DFT results

Formula; Symmetry; Case; measured; Method; Remark; Result
Ga1 In1 S3; #12; (001) slab, film 14.0 angstroms in thickness; bulk Ga1 In1 S3 (P61): band gap 2.73 eV (imaging spectroscopic ellipsometry); HSE06; -; calculated smallest direct gap 0.782 eV
ordered InP0.75As0.25; #160; neutral In-on-P antisite (In_P) (site 1 of 3), cell size N_atoms = 32; -; PBE; -; "mean outward shift of the defect site's first shell of neighbours 0.176 Å; largest shift of a host atom 0.242 Å"
Al1 Bi1 Ga1 Sb1; #160; Ge dopant on a Sb site (Ge_Sb), 1 out of 7; -; PBE; doubtful; substitution energy 0.63 eV
β-Si3N4; P63/m; -; Si3N4 (Fd-3m): band gap 4.85 eV (powder, soft X-ray emission and absorption); HSE06; -; "calculated widest gap near the Fermi level 5.787 eV; calculated gap between filled and empty levels 5.787 eV"
C5 Ge1 Si5 Sn1; #6; -; -; SCAN; doubtful: it includes the strain energy of another functional's geometry; energy of mixing from SnSi5Ge6 and SnSi5C6 in the Pm structure 254.8 meV/atom
Hf2GeSi3N8; Pm; -; -; PET-OMat-S (machine-learned potential); -; volume 12.9 Å³ per atom
Mo1 S1 Te1; #156; Sb dopant on a Te site (Sb_Te) (site 3 of 4), 1 out of 12; -; PBE+D3(BJ); doubtful; "net spin moment of the cell 0.323 μB; largest spin moment on one atom 0.052 μB"
rhombohedral Bi2Se3; R-3m; sheet, 1 layer; -; PBE+D3(BJ); -; electron affinity 4.99 eV
Co3 Fe1; -; slab model of the (001) surface, parent-cubic {111} orientation, with a thickness of about 8 Å; -; PBEsol; -; magnetic moment 1.88 μB per atom
cubic antiperovskite Ba3NBi; -; -; -; r2SCAN; -; volume 34.1 Å³ per atom
Ca1 Sb2 Zn2; #164; (11-20) slab, film 4.4 angstroms in thickness; bulk Ca1 Sb2 Zn2 (P-3m1): band gap 0.26 eV (polycrystal, thermal gap from the Seebeck maximum); LDA; -; calculated smallest direct gap 1.716 eV
Ge1 Rh1; #62; (001) slab, film 6.5 angstroms in thickness; -; r2SCAN; -; density of states within about 0.2 eV of the Fermi level 0.458 states/eV per atom
CaCrO4; I41/amd; (110) surface, 5.2 Å film; -; MS2; doubtful: it includes the strain energy of another functional's geometry; surface energy 0.48 J/m²
body-centered cubic Ra; -; (110) slab, film 7.2 angstroms in thickness; -; PBEsol; -; work function 2.38 eV
Al1 B1 N2; #26; (010) slab, film 10.1 angstroms in thickness; -; vdW-DF; -; ionization energy 5.25 eV
IrCu; P-6m2; (11-20) surface, 5.3 Å film; -; WC; doubtful: it includes the strain energy of another functional's geometry; surface energy 2.72 J/m²
Co1 Ni1 Te4; #164; -; -; MACE-MPA-0 (machine-learned potential); without LO-TO splitting; highest zone-center phonon 212 cm⁻¹
β-cristobalite SiO2; #122; (110) slab, film 12.5 angstroms in thickness; bulk SiO2 (P42/mnm): optical gap 8.75 eV (single crystal, 290 K, optical absorption threshold); PBE0@PBE; -; calculated smallest direct gap 6.374 eV
ordered Cs0.5Li0.5AuS; #12; -; -; PBE; -; mean distance from Li to its 2 nearest neighbours 2.360 Å
cubic ReO3; -; neutral missing O atom (V_O), 32-atom host supercell, Re-rich regime; -; PBE; -; formation energy 2.07 eV
ordered Al0.25Ga0.75Sb0.25As0.75; #160; -; -; PET-OMat-S (machine-learned potential); -; bulk modulus 56 GPa
InI; Cmcm; sheet, 2 layers; -; rev-vdW-DF2; -; cleavage energy 0.36 J/m²
Pb4Te3Se; Pm-3m; -; -; LDA; -; volume 30.9 Å³ per atom
Hf1 Te3; -; neutral missing Te atom (V_Te) (next to 4 Hf) in a sheet, cell size N_atoms = 32; -; r2SCAN; doubtful; work function 5.21 eV
Li3PS2Se2; Fmm2; (110) surface, 14.4 Å film; -; HSE06@PBE; doubtful: the step to a band edge, which was taken from another method's bands, may not hold here; calculated smallest direct gap 3.189 eV
Ag1 Au1 Pb8; #21; -; -; SevenNet-l3i5 (machine-learned potential); doubtful: the cell and its end members may not have kept one structure; energy of mixing from AuPb4 and AgPb4 in the Ccce structure -2.040 meV/atom
Ga3 Se2 Te1; #8; 2D slab, 1-layer slab; -; PET-MAD-S 1.6+D3(BJ) (machine-learned potential); -; formation energy -0.54 eV per atom
Ru2NiPt3Al6; Cm; -; -; PET-OMat-S (machine-learned potential); -; "transverse speed of sound in a polycrystal 2.598 km/s; elastic Debye temperature 361.8 K"
Ba2N; R-3m; (11-20) surface, 5.9 Å film; -; r2SCAN; -; "mean distance to the nearest neighbour 2.480 Å; distance between the film's outermost nuclei 4.227 Å; shortest distance between two atoms 2.400 Å"
Ge3Si5; R3m; Sb substituting for Ge (site 3 of 3), 1 in 12; -; PBEsol; -; "lattice constant a 3.929 Å; lattice constant c 38.29 Å; mean distance from the doped site to its 4 nearest neighbours 2.568 Å; change in volume per atom 1.073 %"
ordered PdSeTe0.25S0.75; #1; -; -; PBEsol; doubtful: the cell and its end members may not have kept one structure; energy of mixing from PdSeS and PdSeTe in the Pca21 structure 25.53 meV/atom
Si4 Ta1 W1; -; slab model of the (010) surface, ~8 Å thick ({001} of the parent tetragonal lattice), outermost Si replaced by Al; -; LDA; -; work function 3.20 eV